Computed values

formula  space group  system  functional  remark  result  lab value
zinc-blende InSb  -  -  PBEsol+D3(BJ)  -  modulus of rigidity (Hill average) 20.32 GPa; Hill Young's modulus EH 53.36 GPa; C11 65.21 GPa; C12 38.74 GPa; C44 27.08 GPa; Poisson's ratio νH in the Hill approximation 0.313  shear modulus = 23 GPa (isotropic average), Young's modulus = 61.9 GPa (zincblende, isotropic polycrystal average), C11 = 66.7 GPa (300 K), C12 = 36.7 GPa (zincblende, 298 K), C44 = 30.2 GPa (cubic ZnS structure), Poisson's ratio = 0.298 (isotropic average of measured elastic constants)
CaLaFe3O7  Cmm2  -  DFT-r2SCAN  -  net spin moment 0.4 μB/atom  -
SrTiO3  Amm2  on the lattice of BaTiO3  DFT-HSE06  -  calculated minimum direct band gap 4.632 eV  unstrained SrTiO3 (cubic perovskite): smallest direct gap = 3.75 eV (Γ-Γ)
Fe  Fm-3m  -  DFT (LDA)  doubtful  bulk modulus 347 GPa  Fe (Im-3m): bulk modulus = 170 GPa (isothermal)
HgZn3S2Te2  P3m1  -  DFT-PBEsol  -  volume per atom 25 Å³ per atom  -
tungsten titanium rhenium sulfide WTi2ReS8  Pmm2  -  r2SCAN+D3(BJ)  -  formation energy -1.1 eV per atom  -
zirconium tungsten silicide ZrWSi4  F222  -  DFT-PBEsol  -  density of states within about 0.2 eV of the Fermi energy 0.305 states/eV per atom  -
GeSi3O8  C2  on the lattice of SnSi3O8  HSE06@PBE  -  calculated minimum direct band gap 6.702 eV  -
Ga3Al3As5Sb  P3m1  +3% biaxial strain in the (10-10) plane  DFT-PBE  -  E(ε) − E(0) 16.16 meV per atom; direction-averaged in-plane stress σip (positive for tension) 3.408 GPa  -
Sc4O3S3  P2/m  at 16 GPa  DFT-PBEsol  -  volume per atom 13 Å³ per atom  -
Zn2SSe  Pmn2_1  -  DFT-r2SCAN  -  volume per atom 21 Å³ per atom  -
Ga2PAs  P3m1  +0.8% biaxial strain in the (0001) plane  HSE06@PBE  -  calculated band gap 1.5 eV  unstrained GaP0.5As0.5 (alloy, F-43m): band gap = 2.05 eV
TiW2S3Se3  P3m1  -  DFT (LDA)  -  calculated band gap 0.0 eV  -
magnesium zinc oxide Mg3ZnO4  I4/mmm  -  PBE+D3(BJ)  without LO-TO splitting  highest Γ-point phonon frequency 638 1/cm  -
HfTaNi6 intermetallic  P-6m2  -  DFT-PBEsol  -  density of states within about 0.2 eV of the Fermi energy 0.464 states/eV per atom  -
bayerite H3AlO3  P2_1/c  -3% biaxial strain in the (100) plane  PBE+D3  -  hole effective mass (harmonic mean over directions) 1.329 m_0  -
ScTiInC  P-6m2  -  LAK  -  density of states within about 0.2 eV of the Fermi energy 0.517 states/eV per atom  -
Pb5SnS3Se3  Cm  -  HSEsol  -  calculated band gap 0.4 eV  -
bcc Co  -  -  DFT-PBE  -  net spin moment 1.8 μB/atom  saturation moment per atom = 1.41 μB (bcc)
Ca3SbN  Pm-3m  +1% uniaxial strain along [110]  PET-OMat-S (machine-learned potential)  without LO-TO splitting  highest Γ-point phonon frequency 315 1/cm  -
α-GeS  -  -  GW (G0W0 from PBE)  -  calculated band gap 1.4 eV  band gap = 1.8 eV (orthorhombic)
potassium lanthanum titanium oxide KLaTi2O6  Pmm2  -  DFT-PBEsol  doubtful  CBM effective mass 0.60 m_0  -
scandium copper sulfide ScCuS2  P3m1  -2.4% uniaxial strain along [0001]  DFT-PBEsol  -  a 3.728 Å; length of lattice vector c 5.775 Å; mass per unit volume 4.125 g/cm^3; mean nearest-neighbour (NN) spacing 2.311 Å; shortest bond length from S to its first coordination sphere 2.228 Å; longest S–neighbour distance in the first coordination sphere 2.520 Å  unstrained ScCuS2 (trigonal, P3m1): a = 3.733, c = 6.098 Å (single crystal)
BaHfZn2 intermetallic  P4/mmm  -  DFT-r2SCAN  -  wavenumber of the lowest-lying optical phonon at the Brillouin zone centre (negative if imaginary) 63.60 1/cm  -
Al2NP  R3m  -1.5% biaxial strain in the (0001) plane  PET-MAD-S 1.6 (machine-learned potential)  -  volume per atom 15 Å³ per atom  -
InAl3P2As2  Pm  +1.6% biaxial strain in the (001) plane  DFT (LDA)  -  hole effective mass (harmonic mean over directions) 0.183 m_0  -
FeNi5O6  C2/m  -1% biaxial strain in the (001) plane  SevenNet-0 (machine-learned potential)  not the ground state  volume per atom 9 Å³ per atom  -
Mn2HfTiO6  R3  -  DFT (LDA)  -  volume per atom 11 Å³ per atom  -
ZrSi2O6  C222  -2% uniaxial strain along [010]  PET-OMat-S (machine-learned potential)  -  volume per atom 17 Å³ per atom  -
hexagonal Mg2Ni  -  -3% uniaxial strain along [0001], other dimensions held  PW91  -  density of states within about 0.4 eV of the Fermi energy 0.433 states/eV per atom  -
strontium calcium chromium oxide SrCaCr2O5  Pmmm  -  PET-OMat-S (machine-learned potential)  not the ground state; without LO-TO splitting  highest Γ-point phonon frequency 848 1/cm  -
zinc sulfide ZnS  P6_3mc  on the lattice of ZnSe  PBE0@PBE  -  calculated band gap 3.4 eV  unstrained ZnS (2H, P63mc): band gap = 3.91 eV (2 K, gap at Gamma)